Simulation summary

r2SCAN gives Sc2GeAs in Cmcm a magnetization M of 0.00 μB/atom.
the Boltzmann equation for a metal (r2SCAN, scaled by Ziman's formula, with PBEsol's spin-orbit correction) predicts that Hf4C3N in Pm-3m has an electrical resistivity due to phonon scattering at 77 K in the Ziman approximation, using r2SCAN with any correction for spin-orbit interaction of 1.38 μΩ·cm.
r2SCAN gives PbDy2O2 in I4/mmm a mean atomic volume of 20.5 Å³ per atom.
r2SCAN gives BaSrAuSi3 in Cmme an E_form of -0.68 eV per atom.
an optimally tuned hybrid (PBE-based) predicts that Sr3Nb2O8 in R-3m has a tuned short-range Fock exchange fraction α of 25.2 % and a Wannier spread Ω of the orbital used for tuning of 1.13 Å².
r2SCAN+DMFT at 600 K with no U on the anions gives DyCrTeO6 in P-31c (remark: 4f levels left out) a threshold energy hν for an absorption coefficient of 5 per μm (insulator, DMFT) of 3.7 eV, an α_sol (200 nm insulator film, DMFT) of 11 %, a DMFT-calculated linear absorption coefficient for 633 nm light of 0.0 per μm, a 633 nm optical reflectivity within DMFT of 14 % and an energy gap of the paramagnetic state in the DFT+DMFT calculation of optical properties of 2.3 eV.
HSE06 predicts that TiMoN2 in P-6m2 has a density ρ of 7.49 g/cm^3.
r2SCAN with the coupling to phonons predicts that La12Co5Ru in C2/m has a r2SCAN Sommerfeld coefficient of 103.03 mJ/(mol K²).
r2SCAN predicts that KHg12 in Im-3 has a magnetization M of 0.00 μB/atom.
HSE06 gives Na4TiO4 in P-1 a mean atomic volume of 14.0 Å³ per atom.
r2SCAN predicts that Ag4Zn3Al2 in P-1 has a shear elastic modulus of 44 GPa and an E-modulus of 116 GPa.
HSE06 gives wurtz-stannite Ag2CdGeS4 a computed electronic band gap of 1.77 eV. Experimentally, Ag2CdGeS4 (Pna21) has a band gap of 2.32 eV (UV/vis/NIR diffuse reflectance).
HSE06 gives Sr4Zr3O10 in Pbca an E_form of -3.34 eV per atom.
optB86b-vdW predicts that Ba4Ga3Si in Amm2 has an E_form of -0.43 eV per atom.
Eliashberg theory (on r2SCAN's linear response, with PBEsol's spin-orbit correction) predicts that Nb3W in Fm-3m has an intrinsic coherence length ξ_0 (r²SCAN, SOC-corrected where applicable) of 90 nm, a λ⟨ω²⟩ (r2SCAN, with any SOC correction) of 260 meV² and a r2SCAN logarithmically averaged phonon energy ħω_log, with the spin-orbit coupling correction if any of 14.6 meV.
r2SCAN predicts that Ag5Au4Sn in P-1 has a mean atomic volume of 17.9 Å³ per atom.